Calculated properties

We ran revTPSS on Cd2AsCl (P-6m2) and found that its density of states within about 0.2 eV of the Fermi level is 0.259 states/eV per atom and its mean Fermi velocity is 3.693 10⁵ m/s.
When K2RuCl3Br3 (R3m) (+1% biaxial strain in the (0001) plane) is calculated with revPBE, the density of states within about 0.2 eV of the Fermi level is 0.656 states/eV per atom, the spin polarisation near the Fermi level is -99.99 % and the largest spin moment on one atom is 1.443 μB.
We ran optB88-vdW on Ni6GeSi (P4/mmm) (-2% biaxial strain in the (001) plane) (remark: doubtful) and found that its density of states within about 0.2 eV of the Fermi level is 0.462 states/eV per atom.
We ran PW91 on PrN2 (Fm-3m, no. 225) (at 6 gigapascals) and found that its density of states within about 0.2 eV of the Fermi level is 1.645 states/eV per atom and its mean Fermi velocity is 2.449 10⁵ m/s.
When CoNiAl2 (Pmc21) is calculated with DFT-r2SCAN, the density of states within about 0.2 eV of the Fermi level is 0.622 states/eV per atom.
When BiAlPAs (R3m, no. 160) is calculated with DFT-r2SCAN, the density of states within about 0.2 eV of the Fermi level is 0.258 states/eV per atom.
When HfTiTe4 (P-3m1) is calculated with PBE+D3(BJ), the density of states within about 0.2 eV of the Fermi level is 0.393 states/eV per atom.
When FeCoB (Ima2, no. 46) (under biaxial strain of +1.5% in the (001) plane, other dimensions fixed) is calculated with DFT-PBEsol, the density of states within about 0.2 eV of the Fermi level is 0.707 states/eV per atom, the spin polarisation near the Fermi level is -23.58 %, the largest spin moment on one atom is 1.979 μB, the energy relative to the unstrained cell is 7.160 meV/atom and the mean in-plane stress, positive in tension is 8.742 GPa.
We ran WC on CoPt (Pm-3m) (at 4 GPa) and found that its density of states within about 0.2 eV of the Fermi level is 1.697 states/eV per atom, its mean Fermi velocity is 2.349 10⁵ m/s, its spin polarisation near the Fermi level is -77.29 % and its largest spin moment on one atom is 1.864 μB. In the lab, CoPt (P4/mmm) at ambient pressure shows an ordered moment of 1.7 μB (powder, for Co, neutron diffraction).
When TiO (Fm-3m, no. 225) is calculated with DFT (LDA), the density of states within about 0.2 eV of the Fermi level is 0.599 states/eV per atom and the mean Fermi velocity is 5.860 10⁵ m/s.
We ran RPBE on KGaSSe (P3m1, no. 156) and found that its density of states within about 0.2 eV of the Fermi level is 0.720 states/eV per atom.
We ran DFT-PBE on NiGa2Se4 (I-42m, no. 121) and found that its density of states within about 0.2 eV of the Fermi level is 0.619 states/eV per atom, its spin polarisation near the Fermi level is -60.63 % and its largest spin moment on one atom is 1.067 μB.
We ran r2SCAN+rVV10 on Ga3AlN2P2 (Cm, no. 8) (uniaxially strained by -2.4% along [010]) and found that its density of states within about 0.2 eV of the Fermi level is 0.035 states/eV per atom.
We ran DFT-r2SCAN on HfTiNb2Si4 (Pm, no. 6) (under biaxial strain of -1.5% in the (100) plane) and found that its density of states within about 0.2 eV of the Fermi level is 0.438 states/eV per atom, its energy relative to the unstrained cell is 8.180 meV/atom and its mean in-plane stress, positive in tension is -5.540 GPa.
When LiPt2Sn (P63/mmc) (+1.5% biaxial strain in the (0001) plane, other dimensions held) is calculated with SCAN (remark: doubtful), the density of states within about 0.2 eV of the Fermi level is 0.382 states/eV per atom.
When BaSrNiAsO6 (F-43m, no. 216) is calculated with LAK (remark: doubtful), the density of states within about 0.2 eV of the Fermi level is 0.150 states/eV per atom.
We ran DFT-r2SCAN on Sr2RuSnO6 (P4/mmm) and found that its density of states within about 0.2 eV of the Fermi level is 0.171 states/eV per atom and its spin polarisation near the Fermi level is -90.73 %.
When LaGa2 (P6/mmm, no. 191) (with the lattice vectors of LaCu2) is calculated with RPBE, the density of states within about 0.2 eV of the Fermi level is 0.600 states/eV per atom and the mean Fermi velocity is 4.579 10⁵ m/s.
We ran WC on Ru2CoNiGe4 (R-3m) and found that its density of states within about 0.2 eV of the Fermi level is 0.788 states/eV per atom.
When Pd6GeSi2 (P-6, no. 174) is calculated with LAK, the density of states within about 0.2 eV of the Fermi level is 0.201 states/eV per atom.
We ran DFT-r2SCAN on Ni2Zn2SbAs (P4mm) (-1.5% uniaxial strain along [001], other dimensions held) and found that its density of states within about 0.2 eV of the Fermi level is 0.379 states/eV per atom.
When CaZn5 (P6/mmm, no. 191) is calculated with PBEsol+SOC, the density of states within about 0.2 eV of the Fermi level is 0.335 states/eV per atom.
We ran PBEsol+SOC on L12 Ag3Au and found that its density of states within about 0.2 eV of the Fermi level is 0.314 states/eV per atom.
When a nanosheet of SnZrSe4 is calculated with DFT-PBEsol, the density of states within about 0.2 eV of the Fermi level is 0.203 states/eV per atom.
We ran revPBE on MnAu2 (I4/mmm, no. 139) (under biaxial strain of -1.5% in the (001) plane) and found that its density of states within about 0.2 eV of the Fermi level is 0.300 states/eV per atom, its mean Fermi velocity is 8.455 10⁵ m/s, its spin polarisation near the Fermi level is 0.30 % and its largest spin moment on one atom is 3.882 μB. As measured, unstrained MnAu2 (tetragonal, I4/mmm) has an ordered moment of 3.04 μB (for Mn, 290 K).
We ran PW91 on MoAg (Cmmm, no. 65) (under biaxial strain of +2.4% in the (010) plane, other dimensions fixed) (remark: doubtful: it relaxed to a cell whose proportions differ from the given one's by over 8%) and found that its density of states within about 0.2 eV of the Fermi level is 0.759 states/eV per atom, its mean Fermi velocity is 5.039 10⁵ m/s, its energy relative to the unstrained cell is 18.72 meV/atom and its mean in-plane stress, positive in tension is 7.204 GPa.
We ran AM05 on PtPd3Si4 (Pm, no. 6) (under biaxial strain of +2.4% in the (010) plane) and found that its density of states within about 0.2 eV of the Fermi level is 0.280 states/eV per atom.
We ran DFT-PBEsol on InBSb2 (P-4m2) (-1.5% uniaxial strain along [001]) (remark: doubtful) and found that its density of states within about 0.2 eV of the Fermi level is 0.117 states/eV per atom.
When InAuPdBi (F-43m, no. 216) (with the lattice vectors of InAuPdSn) is calculated with DFT-PBE, the density of states within about 0.2 eV of the Fermi level is 0.778 states/eV per atom and the mean Fermi velocity is 5.345 10⁵ m/s.
When hcp Fe (P63/mmc) is calculated with RPBE, the density of states within about 0.2 eV of the Fermi level is 1.306 states/eV per atom, the mean Fermi velocity is 3.490 10⁵ m/s and the energy relative to the bcc structure is 171.3 meV/atom.
We ran DFT-PBE on CdAl4 (R-3m, no. 166) (uniaxially strained by +1% along [11-20]) (remark: doubtful) and found that its density of states within about 0.2 eV of the Fermi level is 0.422 states/eV per atom.
When TiVGe4 (F222, no. 22) (uniaxially strained by +3% along [010]) is calculated with DFT (LDA), the density of states within about 0.2 eV of the Fermi level is 0.490 states/eV per atom.